| Crystal | Space group | System | Functional | Cell volume per atom [Å³ per atom] | experimental value |
|---|---|---|---|---|---|
| spinel Al$_2$CdO$_4$ | - | - | SevenNet-l3i5 (machine-learned potential) | 10.9 | - |
| InB$_5$P$_6$ | Amm2 | - | GFN1-xTB (tight binding) | 17.6 | - |
| SnZnCdO$_4$ | Imma | - | MACE-MPA-0 (machine-learned potential) | 13.3 | - |
| ordered WS$_{0.5}$Se$_{1.5}$ | P-6m2 | -1% [11-20] uniaxial strain | LDA | 18.7 | - |
| Cu$_3$Rh | Cmmm | -0.75% isotropic strain within the (001) plane | PET-OMAD-S (machine-learned potential) | 11.9 | - |
| ordered Sc$_{0.6}$In$_{0.2}$Al$_{0.2}$N | R3m | +2% isotropic strain within the (0001) plane | PET-OMat-S+D3(BJ) (machine-learned potential) | 11.3 | - |
| ZnTe | P6$_2$22 | - | PBEsol | 25.1 | ZnTe (F-43m): volume = 28.22 Å³/atom (diffraction) |
| Ta2GeC | Immm | - | PBE | 15.3 | - |
| AlAgCo$_2$ | P-6m2 | - | EAM (force field) | 14.0 | - |
| CSi$_3$ | Pmma | - | GFN1-xTB (tight binding) | 16.5 | - |
| SnHfS$_4$ | P-4m2 | at 3 GPa | PBE | 21.2 | - |
| BiSb$_3$SeTe$_5$ | Imm2 | +1.5% isotropic strain within the (001) plane | PET-OMAD-S (machine-learned potential) | 30.6 | - |
| ordered Cd$_{0.5}$Hg$_{0.5}$S$_{0.5}$Se$_{0.5}$ | P3m1 | -2% isotropic strain within the (0001) plane | optB88-vdW | 28.1 | - |
| SnNbBa$_2$O$_6$ | Fm-3m | at 6 GPa | r2SCAN | 13.6 | - |
| ReTaS$_4$ | P-6m2 | - | rev-vdW-DF2 | 18.5 | - |
| C54 TiSi$_2$ | Fddd | - | PET-OMat-S (machine-learned potential) | 14.1 | volume = 14.14 Å³/atom (diffraction) |